First-principles data

Within DFT-PBE, the (111) surface of NiSi2 (Fm-3m) (12.6 Å film) is found to have a work function φ of 4.6 eV. Experimentally, NiSi2 (Fm-3m) has a work function of 5.03 eV.
Within PET-OMat-S (machine-learned potential), the (100) surface of orthorhombic MgSiN2 (Pna21) (13.2 Å film) is found to have a specific surface energy of 1.9 J m-2.
A sheet of CuTe was studied in DFT-PBEsol, where its work function φ equals 4.5 eV.
Within HSE06@PBE, A-type Y2O3 (P-3m1, trigonal) is found to have a calculated smallest direct gap of 6.077 eV. As measured, Y2O3 (Ia-3) has a band gap of 5.6 eV (approximate value).
A neutral antimony-site vacancy (V_Sb) in orthorhombic PdScSb (Imm2, orthorhombic) (biaxially strained by +0.75% in the (110) plane (ordered-cell indices), supercell of 24 atoms, chemical potentials of the pure elements) was studied in revTPSS (remark: doubtful: it includes the strain energy of another functional's geometry), where its defect formation energy equals 4.4 eV.
The (100) surface of orthorhombic ZnGeN2 (Pna21) (5.5 Å film) was studied in DFT-PBE, where its specific surface energy equals 1.4 J m-2.
Within SevenNet-l3i5 (machine-learned potential), a substitutional silver impurity at the iridium site (Ag_Ir) in tetragonal IrAl2 (P4/mmm, tetragonal) (site fraction 1/8) is found to have a substitution energy of 2.4 eV.
Within DFT-PBEsol, a neutral titanium-on-nickel antisite defect (Ti_Ni) in rhombohedral Ti2NiMgO6 (R3, rhombohedral) (simulation box of 40 atoms) is found to have a calculated maximum bandgap in the neighbourhood of the Fermi energy of 0.815 eV and a calculated gap between the highest occupied and lowest unoccupied levels of 0.000 eV.
monoclinic SnNiLa2O6 (P21/c, monoclinic) was studied in DFT-PBE, where its shortest interatomic distance equals 2.091 Å.
delafossite CoPdO2 (R-3m, rhombohedral) was studied in DFT-PBEsol (remark: doubtful: it includes the strain energy of another functional's geometry), where its ΔHf equals -0.9 eV per atom.
Within DFT-PBEsol, rhombohedral GaInPSb (R3m, rhombohedral) is found to have a mean atomic volume of 27 Å³ per atom.
The (001) surface of C54 TiSi2 (Fddd) (10.6 Å film) was studied in MS2, where its near-Fermi-level density of states (DOS, window half-width ≈ 0.2 eV) equals 0.534 states/eV per atom.
Within DFT (LDA), tetragonal CrMoSr2O6 (P4/mmm, tetragonal) (remark: not the ground state) is found to have a near-Fermi-level density of states (DOS, window half-width ≈ 0.4 eV) of 0.352 states/eV per atom, a spin polarisation near the Fermi level of 33.56 % and a largest on-site spin moment of 1.992 μ_B.
Within DFT-PBEsol, the (11-20) facet of rhombohedral Cd4MgSe3Te2 (R3m, rhombohedral) (film 8.8 angstroms in thickness) is found to have an ionisation energy of 5.6 eV.
Within DFT-PBEsol, cubic NbN (Fm-3m, cubic) is found to have a mean atomic volume of 10 Å³ per atom. Experimentally, NbN (Fm-3m) has a volume of 10.57 Å³/atom (diffraction).
Within rigid-ion Morse (force field), tetragonal SnTiSr2O6 (P4/mmm, tetragonal) is found to have a mean atomic volume of 13 Å³ per atom.